Simulation summary

monoclinic Ba2CaB2S6(100) surface (C2/m, No. 12), 14.9 Å slab by MS-PBEl -> E_vac − E_VBM 4.34 eV
tetragonal AgCd2GaO4(100) surface (I-42m, No. 121), 12.8 Å slab by MS-B86bl -> E_vac − E_VBM 6.36 eV
diamond cubic Si (Fd-3m), (311) surface, 9.8 Å film, hydrogen-capped by DFT-PBEsol -> E_vac − E_VBM 4.95 eV
tetragonal SnS (stannous sulfide) (I4/m, No. 87), (100) face, 11.1 Å slab by DFT-r2SCAN -> E_vac − E_VBM 5.37 eV; vs experimental value: SnS (orthorhombic (GeS-type, Pnma)): ionisation energy = 4.87 eV ((100) face, XPS secondary cut-off)
monoclinic Ag2SiSe3(010) surface (P2_1/c, No. 14), 3.4 Å slab by HISS+SOC -> E_vac − E_VBM 6.39 eV
trigonal CaMg2P2O8(10-11) surface (P-3, No. 147), 7.7 Å slab by DFT-r2SCAN -> E_vac − E_VBM 6.84 eV
rhombohedral ordered MgS0.5Te0.5(11-20) surface (R3m, No. 160), 12.8 Å slab by DFT-HSE06 -> E_vac − E_VBM 6.06 eV
orthorhombic TiO2 (titanium(IV) oxide) (Pnma, No. 62), (001) face, 18.1 Å slab by DFT-PBEsol -> E_vac − E_VBM 6.65 eV; vs experimental value: TiO2 (P42/mnm): ionisation energy = 7.57 eV (single crystal, (001) face, UPS work function plus XPS valence-band edge)
MgCu2GeSe4 (I-42m), (100) surface, 14.3 Å film by DFT (LDA) -> E_vac − E_VBM 6.01 eV
K2NaNbSe4, (100)-oriented film, ~12 Å thick, indexed on the ordered crystal's axes, outermost Se replaced by Te by DFT (LDA) -> E_vac − E_VBM 5.78 eV
monoclinic KGeF2Cl(010) surface (P2_1/m, No. 11), 11.7 Å slab by DFT-r2SCAN -> E_vac − E_VBM 6.36 eV
monoclinic Sc2BiSbTe6 (Pm, No. 6), 2D slab, thickness of 2 layers by HSEsol (remark: doubtful) -> E_vac − E_VBM 3.70 eV
monoclinic GeO2 (germanium(IV) oxide) (C2/m, No. 12), (001) face, 10.6 Å slab by HISS -> E_vac − E_VBM 10.43 eV
tetragonal lithium yttrium tetrafluoride(101) surface, 9.3 Å slab by DFT-r2SCAN (remark: doubtful: the cell's symmetry or starting geometry may have kept it from a lower structure) -> E_vac − E_VBM 8.41 eV
tetragonal ordered TlBr0.8I0.2(110) surface (I4/mmm, No. 139), 10.0 Å slab by DFT-r2SCAN -> E_vac − E_VBM 5.45 eV
vacancy-ordered double perovskite rubidium hexachlorozirconate(111) surface, 11.7 Å slab by DFT-r2SCAN -> E_vac − E_VBM 7.26 eV